DFT results

When monoclinic Mn5CdSe6 (space group #12) (in the CdMn5Te6 lattice) is calculated with DFT-PBE, the average nearest-neighbor distance is 2.700 Å and the avg. NN distance at the Se site (6 neighbors) is 2.887 Å.

When SrRu2As2 (space group I4/mmm) is calculated with PET-OMAD-S (machine-learned potential), the mean atomic volume is 19.0 Å^3/atom.

When hexagonal AlB3N4 (space group #187) is calculated with hybrid DFT (HSE06), the calculated band gap is 4.34 eV.

We ran PBE+D3(BJ) on trigonal Ga2In2S2TeSe (space group #156) and found that its ΔE vs. P31m order is 3.803 meV/atom.

When Cd3BN3 (space group P4/mmm) (+2% uniaxial strain along [100]) is calculated with DFT-PBEsol, the c-axis lattice parameter is 8.433 Å, the density is 6.974 g/cm³, the average nearest-neighbor distance is 1.889 Å, the minimum first-shell distance around B is 1.357 Å, the maximum first-shell bond length around boron is 1.357 Å and the mean lateral strain ε_lat is -0.630 %.

We ran PET-OMAD-S (machine-learned potential) on trigonal Sc2Ge2Te5 (space group #164) (P-3m1 configuration, 14% heteroatomic pairs) (remark: doubtful: it includes the strain energy of another functional's geometry) and found that its relative energy taking the P-3m1 atomic ordering with 29% unlike-species pairs as zero is -26.48 meV/atom.

We ran PET-OMat-S+D3(BJ) (machine-learned potential) on orthorhombic Zr3HfO8 (space group #38) (-1.5% (001) biaxial strain, out-of-plane dimension fixed) and found that its energy relative to the unstrained structure is 9.498 meV/atom and its half-trace of the in-plane stress tensor (compression negative) is -9.310 GPa.

When cubic BYNO (space group #225) (biaxially strained by +1.5% in the (001) plane) is calculated with PET-MAD-S 1.6 (machine-learned potential), the mean atomic volume is 15.5 Å^3/atom. As measured, unstrained Ba2YNbO6 (Fm-3m) has a volume of 14.99 Å³/atom (diffraction).